- Ga<sub>2</sub>IrRu (Fm-3m): RPA@r2SCAN E<sub>f</sub> -0.47 eV atom⁻¹
- KSTl (Pnma): r2SCAN E<sub>f</sub> -0.88 eV atom⁻¹
- CMgZn (R-3m), superlattice, 2/2 stacking: PBEsol E<sub>f</sub> 0.44 eV atom⁻¹
- WO2 (Pnma): HSE06 (remark: doubtful: it includes the strain energy of another functional's geometry) E<sub>f</sub> -1.64 eV atom⁻¹ [lab value: WO2 (P21/c): formation enthalpy -587 kJ/mol]
- Pt3Au (Pm-3m): HSE06 (remark: doubtful: it includes the strain energy of another functional's geometry) E<sub>f</sub> 0.02 eV atom⁻¹
- AgHf<sub>2</sub>MgPd<sub>2</sub>Zr<sub>2</sub> (P4mm), superlattice, 1/1 stacking: MS-PBEl (remark: doubtful: it includes the strain energy of another functional's geometry) E<sub>f</sub> -0.44 eV atom⁻¹
- B<sub>2</sub>Ga<sub>2</sub>P<sub>3</sub>Sb (P3m1): PBEsol E<sub>f</sub> -0.02 eV atom⁻¹
- Sc4AuCuAgCd (R3m), 1 + 1 superlattice: r2SCAN E<sub>f</sub> -0.44 eV atom⁻¹
- rock salt indium monophosphide (Fm-3m): LDA E<sub>f</sub> -0.03 eV atom⁻¹ [lab value: InP (F-43m): formation enthalpy -75 kJ/mol, or -0.39 eV/atom (298 K, thermochemical tables)]
- Ag<sub>2</sub>AlLaPb (I4mm), superlattice, 1/1 stacking: PBEsol E<sub>f</sub> -0.34 eV atom⁻¹
- V3Mo3Sn2 (R-3), 2 + 2 superlattice: r2SCAN E<sub>f</sub> -0.09 eV atom⁻¹
- Ni<sub>2</sub>Pd<sub>2</sub>Si (Cmm2), superlattice, 2/2 stacking: WC (remark: doubtful: it includes the strain energy of another functional's geometry) E<sub>f</sub> -0.30 eV atom⁻¹